Calculated properties

PET-MAD-S 1.6 (machine-learned potential) gives Ir<sub>7</sub>Hg (Fm-3m, no. 225) (biaxially strained by -1.5% in the (111) plane) a volume of 14.5 Å³/atom. r2SCAN+rVV10 predicts that AlAg<sub>3</sub> (Pm-3m, no. 221) has a theoretical band gap of 0.00 eV. MACE-MPA-0 (machine-learned potential) gives Y<sub>3</sub>TaO<sub>7</sub> (Cmcm, no. 63) a formation energy of -3.56 eV/atom. DFT-PBEsol gives La<sub>2</sub>Y<sub>3</sub>LuO<sub>9</sub> (P3m1, no. 156) a volume of 14.0 Å³/atom. AM05 predicts that Mg3Y2CuAu (C2) (C2 order) has a density of states within about 0.4 eV of the Fermi level of 0.631 states/eV per atom. SCAN0 predicts that GaAl<sub>3</sub>SbAs<sub>3</sub> (P3m1, no. 156) (biaxially strained by +2.4% in the (0001) plane) has a theoretical smallest direct gap of 1.283 eV. MS2 predicts that cubic Mg<sub>2</sub>Sn has a volume of 25.7 Å³/atom. In experiments on Mg2Sn (Fm-3m), the volume is 25.73 Å³/atom (diffraction). DFT-r2SCAN gives Hf<sub>5</sub>RhCo<sub>4</sub> (P4/mmm, no. 123) a lattice constant a of 3.126 Å, a lattice constant c of 15.95 Å, a density of 13.12 g/cm³ and a mean distance to the nearest neighbour of 2.711 Å. PET-MAD-S 1.6 (machine-learned potential) predicts that WC-type NbN (+4.5% [11-20]/[1-100] shear strain) has an energy relative to the unstrained cell of 11.71 meV/atom and a shear stress of 7.772 GPa. AM05 predicts that CsRbLiSb (P2<sub>1</sub>/m, no. 11) has a shear modulus (Hill average) of 6.43 GPa, a Young's modulus (Hill average) of 16.56 GPa, a Poisson's ratio (Hill average) of 0.288, a longitudinal speed of sound in a polycrystal of 2.484 km/s and a transverse speed of sound in a polycrystal of 1.355 km/s. DFT-r2SCAN predicts that Ta<sub>4</sub>ZnPbC<sub>2</sub> (P-6m2, no. 187) has a density of 13.86 g/cm³, a mean distance to the nearest neighbour of 2.372 Å, a lattice constant a of 3.186 Å, a lattice constant c of 13.91 Å and a mean distance from the Pb site to its 12 nearest neighbours of 3.119 Å. HSE06+D3 predicts that C<sub>4</sub>H<sub>10</sub>F<sub>4</sub>PbS<sub>2</sub> (P2<sub>1</sub>/c, no. 14) has a mean distance from the Pb site to its 4 nearest neighbours of 2.069 Å.